FeCoPtNi in Pmmm, No. 47 by PBEsol → volume 11.9 Å³/atom
protoenstatite (MgSiO₃), biaxial ε∥ = -3%, (010) plane by MACE-MPA-0 (machine-learned potential) → volume 10.8 Å³/atom [expt.: unstrained MgSiO3 (Pbcn): volume 10.75 Å³/atom (diffraction)]
Mn₃Ni₃SbP₂ in P6̄, No. 174, biaxial ε∥ = +2.4%, (0001) plane by PBE → volume 12.9 Å³/atom
Si₃Ge₅ in Pm, No. 6, biaxial ε∥ = -1%, (010) plane by Tersoff (force field) → volume 21.3 Å³/atom
Hf₃Mo₃C₂N₄ in P3m1, No. 156, biaxial ε∥ = -0.75%, (112̄0) plane by LDA → volume 10.7 Å³/atom
B1 ScN, biaxial ε∥ = +1.5%, (001) plane by SevenNet-0 (machine-learned potential) → volume 11.7 Å³/atom [expt.: unstrained ScN (Fm-3m): volume 10.94 Å³/atom (diffraction)]
GaAlAsSb in P3m1, No. 156, at a pressure of 0.5 GPa by rSCAN → volume 25.6 Å³/atom
L12 NbCo₃ in Pm3̄m, No. 221, biaxial ε∥ = -3%, (001) plane by AM05 → volume 11.2 Å³/atom
PtCoNiSi₆ in Imm2, No. 44 by LDA → volume 13.5 Å³/atom
vacancy-ordered double perovskite Rb₂SnCl₆ by PBEsol → volume 28.5 Å³/atom [expt.: volume 28.94 Å³/atom (diffraction)]
FePd in Pm3̄m, No. 221 by PBE (remark: not the ground state) → volume 14.2 Å³/atom
BaSrHf₂O₆ in Fm3̄m, No. 225 by PET-OMat-S (machine-learned potential) → volume 14.5 Å³/atom
Al₂AsSb in P4̄m2, No. 115 by MACE-MPA-0 (machine-learned potential) → volume 26.4 Å³/atom
tetragonal BaTiO3 in P4mm by PBE → volume 13.4 Å³/atom [expt.: volume 12.81 Å³/atom (298 K, diffraction)]
InB₃Sb₄ in R3m, No. 160 by LDA → volume 20.9 Å³/atom
TaNbRu₆ in P4/mmm, No. 123, biaxial ε∥ = +1.6%, (001) plane by LDA → volume 14.1 Å³/atom
CaH₁₂O₆Br₂ in P321, No. 150 by vdW-DF-cx → volume 10.2 Å³/atom [expt.: volume 11.04 Å³/atom (diffraction)]
Tl₂SbBi in P4/mmm, No. 123 by LDA → volume 28.7 Å³/atom
tetragonal LiInO₂, biaxial ε∥ = +1.5%, (001) plane by PBEsol+D3(BJ) → volume 10.8 Å³/atom
Pb3SSe2 in C2/m, +1.2% biaxial strain in the (001) plane by PBEsol (remark: doubtful: it relaxed to a cell whose proportions differ from the given one's by over 8%) → volume 27.8 Å³/atom
In₂GaAlSb₄ in P4̄m2, No. 115, +3% strain applied along the [001] axis by MACE-MPA-0 (machine-learned potential) → volume 33.1 Å³/atom
Fe4Co in Fmmm by PBEsol → volume 10.9 Å³/atom
LiMgF3 in Pm-3m by PBE+D3(BJ) → volume 11.6 Å³/atom
IrRu2NiGe2 in P-4m2 by SevenNet-l3i5 (machine-learned potential) → volume 14.1 Å³/atom
Ti2CN in Pmm2, -0.8% uniaxial strain along [010] by GFN1-xTB (tight binding) → volume 10.2 Å³/atom
BaCaZr₂O₆ in P4/mmm, No. 123 by PBE → volume 14.6 Å³/atom
ZrTiSi₂ in P2₁/m, No. 11 by PET-OMat-S (machine-learned potential) → volume 16.4 Å³/atom
TiWO5 in I4mm by SevenNet-l3i5 (machine-learned potential) → volume 18.1 Å³/atom
LuRh₂As₂ in P4/nmm, No. 129 by PBE → volume 17.7 Å³/atom
TaWMo3P5 in P3m1 by PBEsol → volume 14.4 Å³/atom
GeSi₃O₈ in C2/m, No. 12 by rigid-ion Morse (force field) → volume 8.6 Å³/atom
cubic SrVO₃ by PET-OMat-S (machine-learned potential) → volume 12.0 Å³/atom [expt.: volume 11.35 Å³/atom (diffraction)]